DFT-r2SCAN gives Mg2Ru (I4/mmm) a mass density of 5.02 g/cm^3, a decomposition energy (negative if stable) of 185 meV atom⁻¹, a cohesive energy (E_coh) of 3.17 eV/atom and a DOS at the Fermi level of 0.75 per eV per atom.

r2SCAN+rVV10 gives rhombohedral Ba2O6ScV (No. 166) a formation energy per atom of -3.24 eV/atom.

DFT-r2SCAN gives Ca6WMoO12 (P-1) a formation energy per atom of -3.00 eV/atom.

r2SCAN+U gives hexagonal AgF8Mo (No. 173) a calculated E_gap of 0.89 eV.

r2SCAN+rVV10 predicts that rhombohedral DyNaS2 (No. 166) has a mass density of 4.68 g/cm^3 and a decomposition energy (negative if stable) of -147 meV atom⁻¹.

In experiments on H3ISi (P21/c), the volume is 19.59 Å³/atom (diffraction). r2SCAN+rVV10 gives monoclinic H3ISi (No. 14) a V/N of 19.0 Å³ per atom.

DFT-r2SCAN gives cubic H6OsSr2 (No. 225) a calculated E_gap of 2.78 eV.

DFT-HSE06 predicts that CaMg9O10 (Pmmm) has a calculated smallest direct band-gap energy Eg,dir of 6.14 eV.

r2SCAN+rVV10 predicts that Cs3BiBr6 (I4/m) has a V/N of 43.9 Å³ per atom.

DFT-r2SCAN gives trigonal Co2NaS2 (No. 164) (remark: the magnetic order is undecided) a maximum local moment m_max of 1.94 μ_B, a saturation magnetisation μ_0M_s of 0.00 T, a magnitude of the spin polarisation P at the Fermi energy of 0.0 % and a min(E_non-FM) − EFM of -2.1 meV per magnetic atom.

r2SCAN+rVV10 gives rhombohedral Li3RhSi (No. 160) a formation energy per atom of -0.44 eV/atom.

DFT-r2SCAN gives orthorhombic AsBaHMg (No. 31) a decomposition energy (negative if stable) of 9 meV atom⁻¹.

DFT-PBE predicts that orthorhombic EuInPt2 (No. 63) has a mass density of 12.56 g/cm^3, a decomposition energy (negative if stable) of 81 meV atom⁻¹, a cohesive energy (E_coh) of 4.57 eV/atom and a DOS at the Fermi level of 0.87 per eV per atom.

DFT-r2SCAN predicts that K2NaInF6 (Fm-3m) has an elastic shear modulus of 25.6 GPa and a tensile modulus of 65 GPa.

DFT-r2SCAN predicts that full-Heusler Ni2SnYb has a calculated E_gap of 0.00 eV.

r2SCAN+rVV10 gives tetragonal Mg2N5S2Sm3 (No. 99) a mass density of 5.17 g/cm^3.